Computed values

1. MoVSeTe3 in P3m1, No. 156: rev-vdW-DF2 unit cell dimension a 3.496 angstrom, c lattice constant 13.58 angstrom, density ρ 7.030 g cm⁻³, average nearest-neighbour interatomic distance 2.648 angstrom
2. Sb4PO4Cl in C2/m, No. 12: SevenNet-l3i5 (machine-learned potential) G_Hill 25.11 GPa, E_VRH 62.93 GPa
3. SbI3, ultrathin sheet, +1.6% equibiaxial in-plane strain: DFT (PBEsol) min. optical phonon freq. at Γ (imag. as negative) 25.33 1/cm
4. wurtzite InSb, +0.75% axial strain in the [1-100] direction: r2SCAN meta-GGA min. optical phonon freq. at Γ (imag. as negative) 32.09 1/cm
5. ordered Hf0.6Zr0.4S2, ultrathin sheet, +1.5% uniaxial strain along the shortest lattice vector: DFT (PBEsol) E_vac − E_CBM 5.25 eV
6. Li2Ti7Cr2O19 in C2/m, No. 12: PBE+U net spin moment 0.00 Bohr magnetons per atom
7. PbS in P63mc: revPBE computed E_gap 1.50 eV; vs experiment: PbS (NaCl type, Fm-3m): band gap 0.42 eV
8. Fe2Co2PtNi in P4mm, No. 99, +2.4% (001) biaxial strain, out-of-plane dimension fixed: MACE-MPA-0 (machine-learned potential) E(ε) − E(0) 16.50 meV/atom, average in-plane stress (σxx + σyy)/2 (tensile > 0) 8.511 GPa
9. K2SbNbO6 in Fm-3m, No. 225: MACE-MPA-0 (machine-learned potential) ΔHf -2.15 eV/atom
10. ordered Tl3Si0.5Ge0.5F7 in Cmmm, No. 65, ε_biax = -1.2% in the (100) plane: DFT (PBEsol) cell volume per atom 16.5 Å³ per atom
11. HfZr2SiO8 in Cm: SevenNet-0 (machine-learned potential) cell volume per atom 13.3 Å³ per atom
12. ordered Sn0.25Si1.25Ge0.5C in P3m1, No. 156: GFN1-xTB (tight binding) density of states N(E) averaged over approximately EF ± 0.4 eV 0.091 states/eV per atom
13. ordered PbS0.5Se0.5 in P4/mmm, No. 123, -1% axial strain in the [001] direction: DFT (PBE) E(ε) − E(0) 1.119 meV/atom, axial stress under uniaxial loading (tensile positive) -1.247 GPa
14. ordered Al0.25In0.75P in Cm, No. 8: DFT-LDA ΔHf -0.30 eV/atom
15. ordered Sc0.5Al0.5N in P3m1, No. 156: DFT (PBEsol) computed E_gap 2.89 eV
16. ordered Hf0.5Ti0.5O2 in I4_1md, No. 109, ε_biax = +0.75% in the (001) plane: DFT (PBE) hole effective mass mh* harmonically averaged over directions 2.724 m₀
17. ordered Ba0.5Sr0.5TiO3 in Fm-3m, No. 225, ε_biax = -1.5% in the (001) plane: WC computed smallest valence-to-conduction band gap at the same k-point 1.743 eV; vs experiment: Ba0.5Sr0.5TiO3 (alloy, Pm-3m): smallest direct gap 3.96 eV (film, optical transmittance)
18. ordered ZnS0.5Se0.25Te0.25 in P3m1, No. 156: DFT (PBE) C13 32.34 GPa, C33 114.1 GPa, C44 22.60 GPa, νH 0.296, longitudinal wave speed cL in a polycrystal 4.440 km/s, transverse acoustic velocity vT in polycrystalline form 2.391 km/s
19. B2NAs in P-4m2, No. 115: r2SCAN meta-GGA cell volume per atom 9.6 Å³ per atom
20. Rb5Sr2As3 in I4/mmm, No. 139: DFT (PBE) density ρ 3.409 g cm⁻³, average nearest-neighbour interatomic distance 3.498 angstrom, unit cell dimension a 5.591 angstrom, c lattice constant 25.79 angstrom, mean first-shell distance at the Rb site 3.828 angstrom
21. CrTiCN in Pmmm, No. 47: DFT-LDA density of states N(E) averaged over approximately EF ± 0.4 eV 0.367 states/eV per atom, maximum local spin moment 1.841 Bohr magnetons
22. ordered CdSn0.5Ge0.5O3 in R3, No. 146, ε_biax = +1% in the (0001) plane: DFT (PBEsol) CBM effective mass 0.13 m₀
23. Ru2Ni2Cu in C2/m, No. 12, -2.4% (100) biaxial strain, out-of-plane dimension fixed: DFT (PBEsol) density of states N(E) averaged over approximately EF ± 0.2 eV 1.063 states/eV per atom, E(ε) − E(0) 27.76 meV/atom, average in-plane stress (σxx + σyy)/2 (tensile > 0) -16.61 GPa
24. ordered Mg0.5Cd0.25Zn0.25O in Pm, No. 6: AM05 B0 119 GPa
25. ordered YTa0.5Nb0.5O4 in C2, No. 5, under uniaxial strain of +1.5% in the [001] direction, other dimensions fixed: DFT (PBEsol) average nearest-neighbour interatomic distance 1.961 angstrom, smallest first-neighbour distance of oxygen 1.853 angstrom, d_max from O to its first coordination shell 1.942 angstrom
26. CaPd2As2 in I4/mmm: rSCAN density of states N(E) averaged over approximately EF ± 0.2 eV 0.375 states/eV per atom
27. SrMgNi4O8 in I-4m2, No. 119, antiferromagnetic order between adjacent (100) planes: DFT (PBEsol) maximum local spin moment 0.515 Bohr magnetons, total energy relative to the FM-initialised calculation 4.48 meV per Ni atom
28. MgGe2SnTe5 in P3m1, No. 156: SCAN computed E_gap 0.00 eV
29. SC16 GaAs in Pa-3, +1.5% biaxial strain in the (111) plane: GFN1-xTB (tight binding) E(ε) − E(0) 3.049 meV/atom, average in-plane stress (σxx + σyy)/2 (tensile > 0) 1.459 GPa
30. hexagonal-diamond Ge in P63/mmc: r2SCAN meta-GGA cell volume per atom 22.8 Å³ per atom; vs experiment: Ge (Fd-3m): volume 22.63 Å³/atom (298 K, diffraction)
31. YGa3Al4N8 in Pm, No. 6: PET-MAD-S 1.6 (machine-learned potential) G_Hill 85.49 GPa, E_VRH 221.8 GPa
32. Ag4OS in P-43m: r2SCAN meta-GGA cell volume per atom 21.5 Å³ per atom